DFT-r2SCAN predicts that rock-salt TiN (-2% (111) biaxial strain) has a min. optical phonon freq. at Γ (imag. as negative) of 543.4 cm-1.
DFT-r2SCAN gives monoclinic Y$_7$InO$_{12}$ [Pm] (remark: without LO-TO splitting) a highest Γ-point phonon frequency of 601 cm-1.
DFT (LDA) gives hexagonal Be$_3$N$_2$ (+2.4% (0001) biaxial strain) a ΔE vs. the undeformed cell of 12.81 meV/atom and an average of the two in-plane principal stresses (tension taken as positive) of 13.22 GPa.
DFT-r2SCAN predicts that tetragonal ordered BeS$_{0.5}$Se$_{0.5}$ [P$\bar{4}$m2] (+1% (100) biaxial strain) has a mean atomic volume of 16.1 Å3/atom.
DFT-HSE06 gives Pb4CaTe5 [I4/mmm] an E$_f$ of -0.74 eV per atom.
DFT-r2SCAN gives tetragonal scheelite BiVO$_4$ (-1.5% (110) biaxial strain) a ΔE vs. the undeformed cell of 3.937 meV/atom and an average of the two in-plane principal stresses (tension taken as positive) of -3.339 GPa.
BLYP gives BaAg2SiTeS2Se [Cm] (remark: doubtful: this method may have relaxed the cell to another structure than the given one) a calculated VBM–CBM gap of 1.00 eV.
DFT-r2SCAN gives trigonal Cd$_3$Zn$_3$S$_2$Se$_4$ [P3m1] (uniaxial [1$\bar{1}$00] strain of -1.6%) a min. optical phonon freq. at Γ (imag. as negative) of 24.02 cm-1.
DFT-PBEsol predicts that rhombohedral In$_2$Al$_5$P$_3$As$_4$ [R3m] has a mean atomic volume of 23.2 Å3/atom.
DFT-r2SCAN gives half-Heusler TiPtGe [F-43m] (+1.6% biaxial strain in the (001) plane, other dimensions held) a calculated VBM–CBM gap of 1.03 eV.
MACE-MPA-0 (machine-learned potential) predicts that MgCu2GeTe4 [I-42m] (+1.5% biaxial strain in the (001) plane) has a mean atomic volume of 29.7 Å3/atom.
vdW-DF3-opt1 gives cubic ordered Mg$_{0.5}$Zn$_{0.5}$NaF$_3$ [Fm$\bar{3}$m] a mean atomic volume of 12.3 Å3/atom.
SevenNet-0+D3(BJ) (machine-learned potential) predicts that Ba2LaTaO6 [R-3] has an E$_f$ of -3.22 eV per atom.
SevenNet-l3i5 (machine-learned potential) predicts that LiZrIrNi [F-43m] has an E$_f$ of -0.44 eV per atom.
DFT-r2SCAN gives cubic Ta$_3$Te [Pm$\bar{3}$n] an E$_f$ of 0.04 eV per atom.
optPBE-vdW predicts that orthorhombic Cu$_3$SbTe$_2$S$_2$ [Cmm2] has an average DOS within approximately ±0.4 eV of the Fermi level of 0.571 states/eV per atom and a mixing enthalpy with respect to P$\bar{4}$3m Cu$_3$SbS$_4$ and P$\bar{4}$3m Cu$_3$SbTe$_4$ of 34.60 meV/atom.
DFT-PBEsol gives orthorhombic NbRuIrCo [Pmmm] an average DOS within approximately ±0.2 eV of the Fermi level of 0.852 states/eV per atom and a Fermi velocity averaged over the Fermi surface of 4.094 10⁵ m/s.
PET-MAD-S 1.6+D3(BJ) (machine-learned potential) predicts that orthorhombic AlPO$_4$ [Cmmm] has a mean atomic volume of 8.0 Å3/atom. When AlPO4 (P3121) is measured, the volume is 12.86 Å³/atom (diffraction).
PBEsol+SOC gives tetragonal MoAu$_6$Al [P4/mmm] (remark: not the ground state; doubtful: the run may have ended in a false, metastable or unconverged electronic or spin state) a magnetic moment per atom of 0.00 μ_B/atom.
DFT-r2SCAN gives AgAuAl2O4 [P-6m2] (+2% uniaxial strain along [0001]) a lattice parameter a of 2.879 Å, a cell length c of 12.49 Å, a ρ of 7.832 g/cc, a mean NN distance of 1.980 Å, a smallest first-neighbour distance of silver of 2.151 Å and a longest Ag bond length in the first coordination shell of 2.151 Å.
DFT-PBEsol gives tetragonal SrAu$_5$Zn [I$\bar{4}$m2] (remark: without LO-TO splitting) a highest Γ-point phonon frequency of 181 cm-1.
MACE-MPA-0 (machine-learned potential) gives TaCu2In [Fm-3m] a polycrystalline longitudinal sound velocity of 4.499 km/s, a S-wave velocity of the polycrystalline material of 2.133 km/s and a Debye temperature derived from elastic moduli of 287.7 K.
DFT-r2SCAN predicts that hexagonal CoNi$_5$ [P$\bar{6}$2m] has a C13 of 137.4 GPa, a C33 of 394.3 GPa, a C44 of 68.69 GPa, a maximum local spin moment of 2.067 μ_B, a polycrystalline Poisson's ratio ν (Hill average) of 0.323 and a polycrystalline longitudinal sound velocity of 6.109 km/s.
PBEsol+D3(BJ) gives orthorhombic SiS$_2$ (uniaxial [010] strain of -2.25%) (remark: doubtful: it relaxed to a cell whose proportions differ from the given one's by over 8%) a ΔE vs. the undeformed cell of 0.242 meV/atom and a uniaxial stress (tension positive) of -0.128 GPa.
PET-OMat-S+D3(BJ) (machine-learned potential) gives trigonal Ca$_3$Mg$_2$Cu$_2$As$_4$ [P$\bar{3}$m1] (using the Sr$_3$Mg$_2$Cu$_2$As$_4$ cell parameters) (remark: without LO-TO splitting) a highest Γ-point phonon frequency of 281 cm-1.
N12 gives ZrNi2Hg3 [P6/mmm] an E$_f$ of 0.21 eV per atom.
PET-OMat-S (machine-learned potential) gives Ti6Cu2RuZn3 [Cmmm] an E$_f$ of -0.24 eV per atom.
DFT-r2SCAN gives monoclinic In$_2$BNP$_2$ [Cm] (uniaxial [001] strain of -2.25%) a min. optical phonon freq. at Γ (imag. as negative) of 79.49 cm-1.
HSE06+D3(BJ) gives W2ReS5Te [Cm, No. 8] a mean atomic volume of 17.9 Å3/atom.
DFT-r2SCAN gives cubic Ti$_3$Ge [Pm$\bar{3}$n] a min. optical phonon freq. at Γ (imag. as negative) of 136.2 cm-1.
DFT-PBEsol predicts that tetragonal Mg$_2$CdO$_3$ [I4/mmm] (using the Mg$_2$ZnO$_3$ cell parameters) has a mean NN distance of 2.026 Å and an average of the 6 shortest interatomic distances from the Cd site of 2.152 Å.
DFT-r2SCAN gives Ta10MoW [C2/m] (+0.75% biaxial strain in the (001) plane) (remark: without LO-TO splitting) a highest Γ-point phonon frequency of 204 cm-1.